| crystal | space group | case | theory | remark | result | lab value |
|---|---|---|---|---|---|---|
| Nb6Zn7 | R-3m, #166 | - | PET-OMat-S (machine-learned potential) | - | formation energy -0.13 eV/atom | - |
| MnNiZn6 | I4/mmm | at 12 GPa | MGGAC | - | density of states within about 0.4 eV of the Fermi level 0.304 states/eV per atom; largest spin moment on one atom 3.252 μB | - |
| Pb9SnBi2 | P4/mmm | - | MGGAC | doubtful: the k-mesh, or the interpolation on it, may be too coarse | density of states within about 0.4 eV of the Fermi level 0.472 states/eV per atom | - |
| rock-salt ScSb | Fm-3m, #225 | - | HSE06 | - | volume 25.2 Å³/atom | volume 24.87 Å³/atom (diffraction) |
| SrEu3Mg4 | P4/mmm, #123 | - | PBEsol | - | transverse speed of sound in a polycrystal 1.942 km/s; elastic Debye temperature 202.3 K | - |
| Sb4MnSe8 | R-3m | on the lattice of Ti4MnSe8 | PBEsol | - | mean distance to the nearest neighbour 2.560 Å; mean distance from the Sb site to its 6 nearest neighbours 2.748 Å | - |
| Au2SnBi | P3m1, #156 | - | HSE06 | - | density of states within about 0.4 eV of the Fermi level 0.340 states/eV per atom | - |
| Ca2CdO3 | C2/m | - | PBEsol | - | energy relative to the Immm order 0.797 meV/atom; hole mass (harmonic mean over directions) 1.335 m_e | - |
| Mg4Zn2S3Te3 | P3m1, #156 | - | LDA | - | hole mass (harmonic mean over directions) 0.374 m_e | - |
| ordered Hf0.5Zr0.5Al2 | F-43m, #216 | - | PET-OMAD-S (machine-learned potential) | - | bulk modulus 111 GPa | - |
| C10H5ClO3 | P-1, #2 | under 4 GPa | r²SCAN+D3(BJ)-ATM | doubtful | hole mass (harmonic mean over directions) 6.927 m_e | - |
| hexagonal Laves phase Mn2Co3Ge | P6_3/mmc, #194 | ε_biax = -1.5% in the (11-20) plane | PBEsol | - | calculated band gap 0.00 eV | - |
| Tb2O3 | P-3m1, #164 | +2% (0001) biaxial strain, out-of-plane dimension fixed | HSE06 | - | net magnetic moment 2.40 μB/atom | - |
| CaIrSn2 | Cmcm, #63 | - | PBEsol | - | reflectance at 589 nm 50.17 %; refractive index at 589 nm 3.256; extinction coefficient at 589 nm 2.833; refractive index at 193 nm 1.416; extinction coefficient at 193 nm 2.301 | - |
| ScHOSe | P2_1/m, #11 | - | MS2 | - | mean electron effective mass 1.30 m_e | - |
| Sr6SbP5 | P31m, #157 | - | PBEsol | doubtful: the gap is so narrow that the bands may be inverted | hole mass (harmonic mean over directions) 0.543 m_e | - |
| Rb2Al2As2O | C2/m, #12 | - | MACE-MPA-0 (machine-learned potential) | - | shear modulus (Hill average) 20.32 GPa; Young's modulus (Hill average) 50.11 GPa; Poisson's ratio (Hill average) 0.233; longitudinal speed of sound in a polycrystal 3.937 km/s; transverse speed of sound in a polycrystal 2.322 km/s; elastic Debye temperature 263.4 K | - |
| BaMgBiTaO6 | F-43m, #216 | - | HSE06 | - | volume 12.9 Å³/atom | - |
| B5PAs3Sb | R3m, #160 | ε_biax = +1% in the (10-10) plane | GFN1-xTB (tight binding) | - | energy relative to the unstrained cell 2.957 meV/atom; mean in-plane stress, positive in tension 3.447 GPa | - |
| Ti2FeNi9 | P4/mmm, #123 | - | MACE-MPA-0 (machine-learned potential) | - | shear modulus (Hill average) 98.66 GPa; Young's modulus (Hill average) 254.5 GPa; elastic constant C11 296.5 GPa; elastic constant C12 153.2 GPa; elastic constant C13 155.8 GPa; elastic constant C33 293.1 GPa | - |
| Cu2SiSe2Te | Imm2, #44 | - | r²SCAN | - | formation energy -0.28 eV/atom | - |
| ordered Ga0.5Al0.5Bi | Pmm2, #25 | ε_biax = -1.5% in the (001) plane | r²SCAN | doubtful | energy relative to the unstrained cell 3.087 meV/atom | - |
| Ca6SbP5 | P31m, #157 | - | r²SCAN+D3(BJ) | doubtful: it includes the strain energy of another functional's geometry | formation energy -1.23 eV/atom | - |
| NbMo | Pm-3m, #221 | ε_[110] = -3%, uniaxial | PET-OMAD-S (machine-learned potential) | without LO-TO splitting | highest zone-center phonon frequency 251 cm-1 | - |
| Lu2NiGa | P4/mmm | - | r²SCAN | - | density of states within about 0.2 eV of the Fermi level 0.494 states/eV per atom; mean Fermi velocity 4.968 10⁵ m/s | - |
| Al3Mo13 | Amm2, #38 | - | MACE-MPA-0 (machine-learned potential) | - | formation energy -0.06 eV/atom | - |
| Na3Cu3P2S8 | P1, #1 | - | PBEsol+D3 | doubtful: it includes the strain energy of another functional's geometry | formation energy -0.71 eV/atom | - |
| NiFe2TiO6 | R3, #146 | - | PBEsol | - | density 5.539 g/cm³; mean distance to the nearest neighbour 1.904 Å; lattice constant a 4.867 Å; lattice constant c 13.77 Å; mean distance from the Fe site to its 6 nearest neighbours 1.965 Å | - |
| ordered Hf1.5Ti0.5Pt3 | Amm2, #38 | ε_biax = -0.5% in the (001) plane | PET-OMat-S (machine-learned potential) | - | energy relative to the unstrained cell 0.900 meV/atom; mean in-plane stress, positive in tension -1.666 GPa | - |
| Mg2SnSe4 | Fd-3m, #227 | ε_biax = +0.8% in the (001) plane | MN15 | - | calculated band gap 2.01 eV | - |
| MnAu2Sn | Fm-3m, #225 | - | PBEsol | - | largest spin moment on one atom 3.898 μB | - |
| SrCaSiO4 | Cmcm, #63 | - | rigid-ion Morse (force field) | doubtful: it relaxed to a cell whose proportions differ from the given one's by over 8% | shear modulus (Hill average) 59.54 GPa; Young's modulus (Hill average) 157.6 GPa; Poisson's ratio (Hill average) 0.323; longitudinal speed of sound in a polycrystal 7.170 km/s; transverse speed of sound in a polycrystal 3.666 km/s; elastic Debye temperature 537.6 K | - |